We ran PBEsol on K$_{3}$MoBr$_{6}$ (space group No. 225) (remark: doubtful) and found that its electron band mass is 1.60 m_0.
We ran PBE0@PBE on a sheet of In4Ga2Se5S (+0.75% biaxial strain in its plane) (remark: doubtful) and found that its E$_{vac}$ − E$_{CBM}$ is 3.73 eV.
We ran PBEsol on NbAs$_{2}$ (space group No. 139) and found that its atomic volume is 16.3 A^3/atom. Measurements on NbAs2 (C2/m) find a volume of 18.01 Å³/atom (295 K, diffraction).
When SiGe (space group Pmma) (+1% biaxial strain in the (001) plane) is calculated with PBEsol, the atomic volume is 21.7 A^3/atom.
We ran PET-OMat-S+D3(BJ) (machine-learned potential) on Li2La2Ti3O10 (space group I4/mmm) (-0.75% biaxial strain in the (110) plane) and found that its atomic volume is 11.3 A^3/atom.
When KLaGeO$_{4}$ (space group No. 129) is calculated with PBEsol, the calculated band gap is 1.64 eV.
When ordered CdS$_{0.5}$Se$_{0.5}$ (space group No. 156) is calculated with PBEsol, the atomic volume is 26.5 A^3/atom.
We ran SCAN on ordered Sn$_{0.5}$Ge$_{0.5}$O$_{2}$ (space group No. 13) (-2% biaxial strain in the (001) plane) and found that its calculated band gap is 1.91 eV.
When ordered ZnS$_{0.8}$Se$_{0.2}$ (space group No. 119) is calculated with r²SCAN, the atomic volume is 20.2 A^3/atom.
When AsCl3I3Sb (space group #143) is calculated with HSE06@PBE, the calculated lowest direct bandgap is 3.339 eV.
When a sheet of Sc6SSe4Te4 is calculated with LDA (remark: doubtful: it includes the strain energy of another functional's geometry), the E$_{f}$ is -1.50 eV/atom.
When a freestanding sheet of InSbTe$_{3}$ (+3.2% biaxial strain in its plane) is calculated with PBE+D3(BJ), the calculated lowest direct bandgap is 0.993 eV.